At the HSE level, tetragonal Y3LiCu2 intermetallic in P4/mmm (remark: without LO-TO splitting) shows a highest-frequency Γ mode without LO–TO splitting of 337 cm⁻¹.
At the GGA-PBEsol level, orthorhombic Sc3InAl2N6 (scandium indium aluminum nitride) in Pmmm shows a hole effective mass (harmonic mean over directions) of 0.385 mₑ, a shear modulus (VRH average) of 152.2 GPa, an E_Hill of 369.1 GPa, a ν_VRH of 0.212 and an aggregate compressional wave velocity V_P of 9.064 km s⁻¹.
At the HSE level, orthorhombic Ca2Mn3AgGe4 (calcium manganese silver germanide) in C222 shows a magnetic moment of 1.34 Bohr magnetons per atom.
According to DFT-LDA, wurtzite GaP in P63mc has a volume per atom of 19.7 Å^3/atom. In experiments on GaP (F-43m), the volume is 20.24 Å³/atom (diffraction).
At the r2SCAN+SOC level, triclinic Cd8S2Te5Se in P1 (remark: doubtful: it includes the strain energy of another functional's geometry) shows a formation energy per atom of -0.63 eV/atom.
According to GGA-PBEsol, AgCu in R-3m has a formation energy per atom of 0.13 eV/atom.
At the HSE06+D3(BJ) level, C6Br4O6Ru2 in C2/m shows a lowest zone-center optical phonon frequency (negative if imaginary) of 31.78 cm⁻¹.
According to r²SCAN, cubic ZnPtAs (zinc platinum arsenide) in F-43m has a lowest zone-center optical phonon frequency (negative if imaginary) of 123.6 cm⁻¹ and an electron MFP at room temperature of 3.266 nm.